Simulation summary

| compound | symmetry | case | method | remark | result | lab value |
|---|---|---|---|---|---|---|
| chalcopyrite BCuS2 | - | -1.6% (100) biaxial strain | DFT-HSE06 | - | calculated band gap 2.7 eV | unstrained BCuS2 (I-42d): band gap = 3.61 eV (powder, UV-Vis diffuse reflectance) |
| CaCu2Sn2 | Cmcm | - | SevenNet-0 (machine-learned potential) | without LO-TO splitting | top optical phonon 209 cm-1 | - |